MS2 run on rutile IrO2 finished: total magnetic moment per atom = 0.00 μ_B/atom
PBE+U run on manganese oxide (Mn2O3) (Pbca) finished: atomic volume = 11.1 Å³/atom; vs measured: volume = 10.43 Å³/atom (diffraction)
r²SCANh run on potassium rhenium hydride (K2ReH9) (P-62m) finished: theoretical VBM–CBM gap = 6.38 eV
r²SCAN-L run on ICl (P21/c) finished: formation enthalpy = -0.20 eV/atom; vs measured: formation enthalpy = -8.44 kcal/mol (α, 298 K)
RPBE run on tetragonal WSi2 (I4/mmm) finished: c33 = 518 GPa, c44 = 195 GPa, c66 = 194 GPa; vs measured: C33 = 552.3 GPa, C44 = 211.6 GPa, C66 = 217.5 GPa
BLYP run on fluorite-type LaH2 (Fm-3m) finished: total magnetic moment per atom = 0.00 μ_B/atom
BLYP run on wurtzite BeO (remark: the highest polar mode's) finished: frequency of the q = 0 transverse optical mode = 686 1/cm; vs measured: zone-centre TO phonon = 682 cm⁻¹ (wurtzite (bromellite), A1)
GGA-PBE run on K2FeGe3Se8 (P21) finished: atomic volume = 30.9 Å³/atom; vs measured: volume = 28.22 Å³/atom (153 K, diffraction)
LAK run on InSb2S4Cl (C2/m) finished: lattice parameter along the a axis = 20.515 Å, unit-cell edge length b = 3.919 Å, lattice constant c = 11.859 Å, ∠(a, c) = 117.86 deg; vs measured: a = 19.877, b = 3.852, c = 11.484 Å (293 K, X-ray diffraction, on the paper's own axes)
HSE run on ZnEuGeS4 (Fddd), r2SCAN-optimized structure finished: theoretical VBM–CBM gap = 0.74 eV; vs measured: ZnEuGeS4 (orthorhombic, Fdd2): band gap = 2.26 eV (single crystal)
r²SCAN run on Ba5Ta4O15 (P-3m1) finished: atomic volume = 14.5 Å³/atom; vs measured: volume = 14.23 Å³/atom (diffraction)
r²SCAN0, Reuss's bound, as under hydrostatic pressure run on delafossite CrCuO2 finished: bulk modulus K = 174 GPa; vs measured: bulk modulus = 156.7 GPa (powder, high-pressure X-ray diffraction)